Calculated properties

MnMo₂Fe in F4̄3m by MACE-MPA-0 (machine-learned potential) -> frequency of the lowest Γ-point optical mode (negative values denote imaginary frequencies) 195.8 cm⁻¹
ZnSiN₂ in I4̄2d by rSCAN (remark: doubtful: it includes the strain energy of another functional's geometry) -> formation energy -1.0 eV per atom
zincblende MgS by PBEsol -> volume 23 Å³/atom; vs measured: MgS (Fm-3m): volume = 17.61 Å³/atom (diffraction)
IrAsTe in P213 by LAK -> formation energy -0.5 eV per atom
Cu₃SbS₄ in P4̄3m, +2.4% uniaxial strain parallel to [111] by PBEsol -> volume 19 Å³/atom; vs measured: unstrained Cu3SbS4 (I-42m): volume = 19.49 Å³/atom (diffraction)
NiRhScY in F4̄3m by SCAN (remark: doubtful: it includes the strain energy of another functional's geometry) -> formation energy -0.7 eV per atom
SiGe₉ in I4̄m2, -1.6% uniaxial strain parallel to [110] by LDA -> frequency of the lowest Γ-point optical mode (negative values denote imaginary frequencies) 64.65 cm⁻¹
Li2YBiTe4 in P2/m by v2-sregTM -> hole effective mass (harmonic mean over directions) 0.301 m0
AlGa₂AgPr in I4̄m2 by PBEsol -> formation energy -0.5 eV per atom
Mo6Mn4CoPd in I4/mmm, on the lattice of V6Mn4CoPd by PET-OMat-S (machine-learned potential) (remark: without LO-TO splitting) -> highest-frequency Γ mode without LO–TO splitting 349 cm⁻¹
HfRuI6 in P-31m, +0.75% biaxial strain in the (0001) plane by HSE06+D3 -> out-of-plane strain ε⊥ for the (0001) orientation -0.110 %
AlHg₂CuS₄ in I4̄ by PBEsol -> volume 21 Å³/atom